[DFT-LDA] GaBAsSb in R3m, No. 160: calculated E_g (direct) = 0.835 eV
[PBE+D3(BJ)] ScSbSeTe₂ in Cm, No. 8, atomically thin sheet, thickness 1 layer: calculated E_g (direct) = 0.201 eV
[PBE+D3(BJ)] SnSSe in Cm, No. 8, atomically thin sheet, thickness 1 layer: calculated E_g (direct) = 0.882 eV
[HSE06 hybrid DFT] MgO(110) surface, 7.5 Å thick film: calculated E_g (direct) = 3.259 eV; vs experiment: bulk MgO (magnesia, Fm-3m): band gap = 7.8 eV
[HSE06 hybrid DFT] 2H-SnS₂ in P-3m1, No. 164, atomically thin sheet, 3-layer slab: calculated E_g (direct) = 2.595 eV; vs experiment: bulk SnS2 (CdI2 type (C6), P-3m1): smallest direct gap = 2.88 eV (direct transition, optical absorption)
[r²SCAN+D3(BJ)] α-PtO₂ in P-3m1, No. 164, atomically thin sheet, 3-layer slab: calculated E_g (direct) = 2.321 eV
[HSE06@PBE] ordered GaTe₀.₅Se₀.₅ in R3m, No. 160, atomically thin sheet, 2-layer slab: calculated E_g (direct) = 1.586 eV; vs experiment: GaTe0.5Se0.5 (alloy, monoclinic, C2/m): band gap = 1.8 eV (nanostructure, photoluminescence)
[PBE+D3(BJ)] In₄TeSSe₂ in Cm, No. 8, atomically thin sheet, 2-layer slab: calculated E_g (direct) = 1.033 eV
[DFT (PBEsol)] ordered Sn₀.₅Ge₀.₅O₂ in P2₁/c, No. 14: calculated E_g (direct) = 0.419 eV
[DFT-LDA] CuInSe₂(11-20) surface in R3m, No. 160, 8.2 Å thick film: calculated E_g (direct) = 0.281 eV; vs experiment: bulk CuInSe2 (I-42d): band gap = 1.04 eV (298 K)
[HSE06@PBE] GaAl₂P₂As(010) surface in Imm2, No. 44, 3.9 Å thick film: calculated E_g (direct) = 2.874 eV
[HSE06@PBE] Rh₂S₃, (0001)-oriented slab, approximately 8 Å thick: calculated E_g (direct) = 0.958 eV
[DFT (PBE)] ordered Cd₀.₅Zn₀.₅Se in P3m1, No. 156: calculated E_g (direct) = 0.764 eV; vs experiment: Cd0.5Zn0.5Se (alloy, F-43m): band gap = 2.1 eV (experimental value quoted from Adachi's 2009 compilation)
[optB88-vdW] PtSeTe in P3m1, sheet, 1 layer: calculated E_g (direct) = 1.317 eV
[HSEsol] scheelite-type NaO₄I(001) surface, 5.7 Å thick film: calculated E_g (direct) = 4.358 eV
[LDA (VWN)] Si₄H, atomically thin sheet, H → Br in the outermost H layer: calculated E_g (direct) = 1.363 eV
[HSE06@PBE] Mg₃SSe₂ in I-4m2, No. 119: calculated E_g (direct) = 3.739 eV
[HSEsol] Al₂CO in R3m, No. 160: calculated E_g (direct) = 0.237 eV
[HSE06@PBE] ordered Sn₀.₂₅Si₀.₇₅C in P3m1, No. 156: calculated E_g (direct) = 3.590 eV
[r2SCAN meta-GGA] ZnSiN₂ in R3m, No. 160: calculated E_g (direct) = 0.958 eV
[DFT (PBEsol)] HgCdSeTe(11-20) surface in R3m, No. 160, 9.1 Å thick film: calculated E_g (direct) = 0.909 eV
[HSE06 hybrid DFT] ordered In₀.₈Al₀.₂As(010) surface in Cm, No. 8, 8.6 Å thick film: calculated E_g (direct) = 1.609 eV
[HSE06@PBE] Mo₃SeS₅ in Cm, No. 8, atomically thin sheet, 2-layer slab: calculated E_g (direct) = 1.747 eV
[DFT-LDA] rhombohedral MoS₂: calculated E_g (direct) = 1.682 eV
[HSE06@PBE] ordered Hf₀.₅Zr₀.₅O₂(010) surface in P2₁/m, No. 11, 7.1 Å thick film: calculated E_g (direct) = 5.639 eV
[DFT (PBE)] ordered Ga₀.₅Al₀.₅N, (11-20)-oriented slab, approximately 8 Å thick: calculated E_g (direct) = 2.035 eV
[DFT-LDA] Hg₄ZnSeTe₄(11-20) surface in R3m, No. 160, 9.0 Å thick film: calculated E_g (direct) = 0.818 eV
[HSE06@PBE] BiSeCl in Pnma, No. 62: calculated E_g (direct) = 2.277 eV
[r2SCAN meta-GGA] alpha-PbO₂(100) surface in Pbcn, No. 60, 5.1 Å thick film: calculated E_g (direct) = 0.918 eV
[GLLB-SC] corundum-type In2O3 in R-3c, (0001) surface, 7.4 Å film: calculated E_g (direct) = 3.358 eV; vs experiment: bulk In2O3 (Ia-3): band gap = 2.7 eV
[PBE0@PBE] diamond (C): calculated E_g (direct) = 7.604 eV; vs experiment: smallest direct gap = 7.3 eV (diamond)
[DFT (PBEsol)] MgSnO3 in C2/m: calculated E_g (direct) = 1.676 eV